Compound, Space group, Functional, Remark, Result, expt.
Cs₂HgSe₂, Pbam, r²SCAN0, -, lattice constant a 8.299 Å; lattice constant b 10.474 Å; lattice constant c 4.781 Å, "a = 8.185, b = 10.33, c = 4.711 Å (single crystal, 100 K, single-crystal X-ray diffraction, on the paper's own axes)"
GdAg₂, I4/mmm, vdW-DF3-opt2, -, lattice constant a 3.734 Å; lattice constant c 9.279 Å, a = 3.726 Å (C11 type)
Ce₁₅B₈N₂₅, R3̄c, LDA, -, lattice constant a 13.855 Å; lattice constant c 20.519 Å, "a = 14.5, c = 21.155 Å (diffraction)"
nickel orthosilicate spinel, -, BEEF-vdW, -, lattice constant a 8.161 Å, "a = 8.043 Å (γ (spinel), 296 K, X-ray diffraction)"
pentaniobium trisilicide, I4/mcm, BLYP, -, lattice constant a 6.683 Å; lattice constant c 12.077 Å, "a = 10.01, c = 5.07 Å (β, tetragonal)"
orthorhombic lithium thiogallate, -, r²SCANh, -, lattice constant a 6.539 Å; lattice constant b 7.870 Å; lattice constant c 6.229 Å, "a = 6.516, b = 7.864, c = 6.221 Å (powder X-ray diffraction, on the paper's own axes)"
alpha′-NaV₂O₅, -, HSE06, -, lattice constant a 3.579 Å; lattice constant b 11.216 Å; lattice constant c 5.000 Å, "a = 3.61, b = 11.311, c = 4.8 Å (295 K, diffraction, on the paper's own axes)"
A15 V₃Ir, Pm3̄n, vdW-DF2, -, lattice constant a 4.873 Å, a = 4.786 Å (diffraction)
PbVO₃Cl, Pnma, LAK, -, lattice constant a 10.325 Å; lattice constant b 5.316 Å; lattice constant c 7.285 Å, "a = 10.03, b = 5.273, c = 7.173 Å (295 K, powder X-ray diffraction, on the paper's own axes)"
bcc molybdenum, -, vdW-DF2, -, lattice constant a 3.227 Å, a = 3.15 Å
Zr₂Ag, I4/mmm, AM05, -, lattice constant a 3.212 Å; lattice constant c 11.980 Å, a = 3.253 Å (C11b)
potassium tetracyanomercurate, Fd3̄m, optB86b-vdW, -, lattice constant a 12.777 Å, a = 12.76 Å (spinel)
Mg₂Cu, Fddd, PBE0, -, lattice constant a 5.278 Å; lattice constant b 9.064 Å; lattice constant c 18.279 Å, "a = 5.284, b = 9.07, c = 18.25 Å (diffraction, on the paper's own axes)"
α-titanium, -, vdW-DF3-opt2, -, lattice constant a 2.909 Å; lattice constant c 4.605 Å, "a = 2.95, c = 4.683 Å (293 K)"
Heusler Pd2TiSn, Fm-3m, BEEF-vdW, -, lattice constant a 6.500 Å, "a = 6.335 Å (cubic MnCu2Al-type full Heusler, 300 K, powder XRD)"
cesium tetrachloromercurate, Pnma, rev-vdW-DF2, -, lattice constant a 9.907 Å; lattice constant b 7.482 Å; lattice constant c 13.242 Å, "a = 9.789, b = 7.541, c = 13.418 Å (diffraction, on the paper's own axes)"
orthorhombic PtSi, Pnma, r2SCAN, -, lattice constant a 5.635 Å; lattice constant b 3.604 Å; lattice constant c 5.953 Å, "a = 5.61, b = 3.6, c = 5.95 Å (powder, X-ray diffraction, on the paper's own axes)"
SrMg₃SiN₄, I4₁/a, r2SCAN, -, lattice constant a 11.510 Å; lattice constant c 13.532 Å, "a = 11.495, c = 13.512 Å (293 K, diffraction)"
FeSb₂O₄, P4₂/mbc, r²SCAN+U, -, lattice constant a 8.694 Å; lattice constant c 5.916 Å, "a = 8.618, c = 5.923 Å (schafarzikite, synthetic)"
alpha-germanium telluride, R3m, B3LYP, it relaxed far from the starting structure, lattice constant a 4.034 Å; lattice constant c 29.512 Å, "a = 4.16, c = 10.677 Å (powder XRD)"
Fe2B2O5, P-1, HSE06+D3, D3 may have made this false, lattice constant a 3.229 Å; lattice constant b 6.103 Å; lattice constant c 9.309 Å; cell angle α 104.21 degrees; cell angle β 90.48 degrees; cell angle γ 91.84 degrees, "a = 3.231, b = 6.157, c = 9.355 Å (single crystal, single-crystal diffraction, on the paper's own axes)"
molybdenum tribromide, Pmmn, r2SCAN, -, lattice constant a 6.191 Å; lattice constant b 11.838 Å; lattice constant c 6.842 Å, "a = 6.077, b = 11.442, c = 6.605 Å (X-ray diffraction, on the paper's own axes)"
rhombohedral lithium niobate, R3c, optB86b-vdW, -, lattice constant a 5.146 Å; lattice constant c 13.900 Å, "a = 5.147, c = 13.856 Å (trigonal, distorted ilmenite type, single crystal)"
marcasite-type osmium diphosphide, -, PBEsol, -, lattice constant a 5.095 Å; lattice constant b 5.888 Å; lattice constant c 2.911 Å, "a = 5.101, b = 5.902, c = 2.918 Å (diffraction, on the paper's own axes)"